First-principles data

When Sr$_{2}$Mn$_{3}$Ge$_{5}$ (Ibam) is calculated with DFT (PBE), the magnetization M is 0.92 μ_B/atom. When Sr2MnWO6 (Fm-3m) (on the lattice of Sr2CuWO6) is calculated with DFT (PBEsol), the magnetization M is 0.36 μ_B/atom. We ran SevenNet-l3i5 (machine-learned potential) on Ti3SiO4 (Imm2) and found that its E$_{form}$ is -2.11 eV atom⁻¹. We ran PET-OMat-S (machine-learned potential) on Pb4SiIBr3 (P-43m) and found that its E$_{form}$ is -0.17 eV atom⁻¹. When Cs2LiInI6 (P4/mmm) is calculated with MACE-MPA-0 (machine-learned potential), the lowest zone-center optical phonon frequency (negative if imaginary) is -29.71 cm^-1. We ran DFT (PBEsol) on Sr$_{2}$ZrTiO$_{6}$ (P4/mcc) and found that its ΔE relative to the I4/m configuration is 13.83 meV atom⁻¹. We ran DFT (PBEsol) on Te2V2O9 (Fdd2) and found that its calculated minimum direct energy gap is 2.093 eV. In the lab, it shows an optical gap of 2.0 eV (roughly, from the cutoff near 620 nm, at an unstated temperature, by optical transmission, on a single crystal). When an isolated sheet of BiScSTe$_{2}$ is calculated with DFT (PBE), the avg. NN distance r$_{NN}$ is 2.854 Å, the z$_{max}$ − z$_{min}$ of the atomic positions is 6.920 Å, the length of lattice vector a is 4.154 Å and the average distance from the Sc site to its 3 nearest neighbors is 2.571 Å.